Computed values

r2SCAN+U predicts that CoReO₄ (Cmmm) has a D_calc of 7.93 g/cm³. DFT (r2SCAN) predicts that ordered Sr₀.₅Ca₀.₅F₂ (I4₁/amd) has a magnetic moment per atom of 0.00 μ_B/atom. DFT (r2SCAN) predicts that KInI2 (R-3m) has a magnetic moment per atom of 0.00 μ_B/atom. DFT (r2SCAN) gives ZrPdZn (Pnma) a heat of formation of -0.57 eV atom⁻¹. DFT (r2SCAN) predicts that CaNiIr (Imma) has a D_calc of 9.85 g/cm³, a decomposition energy ΔEd (compound minus competing phases) of -62 meV atom⁻¹, an E_coh of 5.02 eV atom⁻¹ and a total DOS at the Fermi energy of 0.65 per eV per atom. DFT (r2SCAN) predicts that HoNiGe (Pnma) has a heat of formation of -0.85 eV atom⁻¹. r2SCAN+rVV10 predicts that Al₄V₂O₁₁ (P321) has a modulus of rigidity of 55 GPa and an elastic modulus of 133 GPa. r2SCAN+rVV10 predicts that RbSnIBr₂ (P4/mbm) has an atomic volume of 38.7 Å3/atom. r2SCAN+U predicts that Ni2Mn3Ti3O12 (R3) (remark: the magnetic order is undecided) has a magnetic moment per atom of 0.55 μ_B/atom. r2SCAN+D4 gives Ge₂O₃(OH)Cl (P1) a heat of formation of -1.50 eV atom⁻¹. r2SCAN+rVV10 predicts that Mn₂InO₄ (Imma) has a largest atom-resolved magnetic moment of 3.90 μ_B, a spontaneous magnetization of 0.00 T and an energy of the lowest non-ferromagnetic order relative to the ferromagnetic state of -45.1 meV per magnetic atom. DFT (r2SCAN) gives RbVF₆ (Fm3̄m) a heat of formation of -3.06 eV atom⁻¹. DFT (PBE) predicts that U₃Si (Pm3̄m) has a magnetic moment per atom of 0.00 μ_B/atom. DFT (PBE) gives KPO3 (Pnma) an atomic volume of 17.2 Å3/atom. In the lab, it shows a volume of 17.11 Å³/atom (diffraction). DFT (r2SCAN) predicts that monoclinic perovskite BiMnO₃ (C2/c) has a magnetic moment per atom of 0.80 μ_B/atom. In experiments on it, the saturation moment per atom is 0.72 μB (monoclinic distorted perovskite, ceramic, 5 K, magnetometry). DFT (r2SCAN) predicts that Cs₄BiSbCl₁₂ (R3m) has a high-frequency dielectric constant ε∞ (r2SCAN) of 3.80. DFT (r2SCAN) predicts that FeO(OH) (Pca2₁) has a largest atom-resolved magnetic moment of 3.77 μ_B, a spontaneous magnetization of 0.00 T and an energy of the lowest non-ferromagnetic order relative to the ferromagnetic state of -249 meV per magnetic atom. Experimentally, FeO(OH) (goethite, Pnma) has an ordered moment of 3.8 μB (for Fe). Experimentally, FeO(OH) (α, goethite, Pnma) has a saturation magnetisation of 0.0025 T (298 K, approximate, weak ferromagnetism of antiferromagnet). r2SCAN with independent particles and HSE06's gap predicts that Ca₂CuZn₂P₃ (P6₃/mmc) (gap: HSE06, wavelength: 589, thickness: 500) has a high-frequency dielectric constant ε∞ in the independent-particle approximation of 9.56. DFT (r2SCAN) predicts that VReTcP (I-4) has a K0 of 286 GPa. DFT (r2SCAN) predicts that Li3Nb4S8 (P-3m1) has a D_calc of 4.29 g/cm³, a decomposition energy ΔEd (compound minus competing phases) of 24 meV atom⁻¹, an E_coh of 5.06 eV atom⁻¹ and a total DOS at the Fermi energy of 0.20 per eV per atom. DFT (r2SCAN) gives Co₅Be₄As (R3̄m) a magnetic moment per atom of 0.00 μ_B/atom. DFT (r2SCAN) gives AcTcO₃ (R3̄c) an atomic volume of 13.2 Å3/atom. DFT (r2SCAN) gives RuBe₂ (Amm2) (spin polarisation off) a D_calc of 6.63 g/cm³, an E_coh of 4.74 eV atom⁻¹ and a total DOS at the Fermi energy of 0.424 per eV per atom. DFT (r2SCAN) predicts that VPSe₃ (C2/m) has a magnetic moment per atom of 0.00 μ_B/atom.